{"formula": "Ca3AuAl3Ge2", "sg": "P31m", "case": "neutral Al-on-Ca antisite, 27-atom cell", "xc": "HSEsol", "density of states within about 0.4 eV of the Fermi energy [states/eV per atom]": 0.195}
{"formula": "TiV₂NbO₈ (titanium vanadium niobium oxide)", "sg": "#35", "case": "Re incorporated on the Nb sublattice (Re_Nb), substitution level 1/4", "xc": "r²SCAN", "remark": "doubtful", "energy of substitution [eV]": 4.19}
{"formula": "SrZn3", "sg": "C2/m", "xc": "PET-OMAD-S (machine-learned potential)", "formation enthalpy [eV atom⁻¹]": -0.19}
{"formula": "Ag₂CdS₄Si", "sg": "#31", "case": "O incorporated on the S sublattice (O_S) (site 1 of 3), substitution level 1/16", "xc": "PBE0", "theoretical widest band gap in the vicinity of the Fermi level [eV]": 2.679, "theoretical electronic gap between occupied and empty levels [eV]": 2.679, "experimental value": "undoped Ag2CdS4Si (Pmn21): band gap 2.56 eV (powder, diffuse reflectance)"}
{"formula": "Sn₂Te₃ (tin telluride)", "sg": "#166", "case": "Se incorporated on the Te sublattice (Se_Te) (3-fold site), substitution level 1/21", "xc": "r2SCAN+rVV10", "energy of substitution [eV]": -0.25}
{"formula": "Ca-La-Cu-Ga compound Ca₂LaCu₄Ga₂", "sg": "#12", "xc": "PBEsol", "remark": "without LO-TO splitting", "ω_max(Γ) [1/cm]": 232}
{"formula": "Pd₂Sn₄Sb (palladium tin antimonide)", "sg": "#166", "case": "(101̄1) facet, film thickness 7.7 Å", "xc": "PBEsol", "density of states within about 0.2 eV of the Fermi energy [states/eV per atom]": 0.499}
{"formula": "elemental iron", "sg": "#191", "xc": "LDA", "total magnetic moment per atom [Bohr magnetons per atom]": 0.00, "experimental value": "Fe (bcc ferrite (α)): saturation moment per atom 2.22 μB"}
{"formula": "SrAuP (strontium gold phosphide)", "sg": "#71", "case": "(100) facet, film thickness 8.6 Å", "xc": "SOGGA", "E_vac − E_CBM [eV]": 3.27}
{"formula": "lithium thioantimonate(III)", "sg": "#148", "case": "Si incorporated on the Sb sublattice (Si_Sb), substitution level 1/4", "xc": "r2SCAN+D3(BJ)", "net spin magnetic moment per cell [μB]": 1, "max. atomic spin moment m_s [μB]": 0.266}
{"formula": "MgTi₄O₈ (magnesium titanium oxide)", "sg": "#216", "xc": "PBEsol+DMFT", "theoretical E_g [eV]": 0.00}
{"formula": "Li₄NpO₅ (lithium neptunium oxide)", "sg": "#87", "case": "neutral O vacancy (V_O) (next to 5 Li and 1 Np), supercell of 30 atoms", "xc": "r²SCAN", "net spin magnetic moment per cell [μB]": 5, "max. atomic spin moment m_s [μB]": 2.135}
{"formula": "Mg7Au", "sg": "Fm-3m", "case": "Mn substituting for Mg (next to 12 Mg), 1 in 56", "xc": "BEEF-vdW", "spin polarisation of the electronic states near the Fermi level [%]": -0.56, "max. atomic spin moment m_s [μB]": 3.416}
{"formula": "ordered CaIn₀.₅Ga₀.₅N", "sg": "#99", "case": "neutral Ga-on-N antisite defect (Ga_N) (next to 1 Ga), supercell of 24 atoms", "xc": "PBEsol", "density of states within about 0.4 eV of the Fermi energy [states/eV per atom]": 0.229}
{"formula": "ordered Hf₀.₅Zr₀.₅S₂", "sg": "#15", "case": "2D sheet, 1 monolayer", "xc": "rev-vdW-DF2", "E_vac − E_CBM [eV]": 5.39}
{"formula": "Ru-Ir compound RuIr₃", "sg": "#123", "case": "(110) facet, film thickness 9.5 Å", "xc": "HISS", "remark": "doubtful", "density of states within about 0.2 eV of the Fermi energy [states/eV per atom]": 0.821}